{"compound": "cubic perovskite BZO", "method": "PET-OMat-S (machine-learned potential)", "mean atomic volume [Å³ per atom]": 15.2, "measured": "volume = 14.73 Å³/atom (diffraction)"}
{"compound": "HfTiWN3", "space_group": "P3m1", "method": "PET-OMAD-S (machine-learned potential)", "mean atomic volume [Å³ per atom]": 10.2}